According to RPBE, the magnesium zinc cadmium oxide Mg$_{2}$ZnCdO$_{4}$ (P$\bar{4}$m2, #115) (+1% uniaxial deformation along [110]) has a cell volume per atom of 14 Å3/atom.

At the DFT (PBEsol) level, L10 FePt (P4/mmm, #123) shows a cell volume per atom of 13 Å3/atom. Experiment gives it a volume of 13.80 Å³/atom (diffraction).

According to DFT (r2SCAN), PdAg3 (Cmmm) (remark: doubtful) has a mean Fermi speed of 9.455 10⁵ m/s.

At the DFT (PBEsol) level, Zn4SSe3 (Cm) shows a crystal density of 5.107 g cm⁻³, a mean NN distance of 2.382 Å, a cell length a of 14.59 Å, a unit-cell parameter b of 3.930 Å, a c-axis length of 6.801 Å and an angle β between the conventional lattice vectors a and c of 117.8 degrees.

According to DFT (PBE), the lithium gold rhenium oxide LiAuRe$_{2}$O$_{8}$ (I$\bar{4}$, #82) has an electron effective mass m* of 0.76 m_e.

At the MACE-MPA-0 (machine-learned potential) level, Sr2GaSbO6 (P4/mbm) shows a cell volume per atom of 13 Å3/atom.

At the DFT (PBEsol) level, the indium gallium aluminum nitride In$_{3}$Ga$_{2}$AlN$_{6}$ (P3m1, #156) (-0.5% uniaxial deformation along [0001]) shows a mean transverse strain ε$_{trans}$ of 0.123 %.

At the DFT (LDA) level, 1T-PtSe2 (P-3m1) shows an average DOS within approximately ±0.2 eV of the Fermi level of 0.254 states/eV per atom.

At the PBE0@PBE level, Ca1 Li2 O4 Si1 (P3$_{1}$21, #152) (keeping the Li$_{2}$SrSiO$_{4}$ lattice) shows a theoretical minimum direct band gap of 7.428 eV.

At the rev-vdW-DF2 level, the chromium niobium telluride CrNbTe$_{4}$ (P2/m, #10) (keeping the CrVTe$_{4}$ lattice) shows an average DOS within approximately ±0.2 eV of the Fermi level of 0.558 states/eV per atom, a DOS spin polarization near E$_{F}$ of 2.03 % and a highest spin moment of any atom of 2.621 μB.

According to DFT (PBEsol), calcite-type GaBO3 (R-3c) (+1% biaxial strain in the (10-10) plane) (remark: doubtful) has a m$_{h}$* (harmonic average over directions) of 1.381 m_e.

According to DFT (PBE), MnP-type NiSi (Pnma) (at 3 GPa) has an average DOS within approximately ±0.2 eV of the Fermi level of 0.252 states/eV per atom.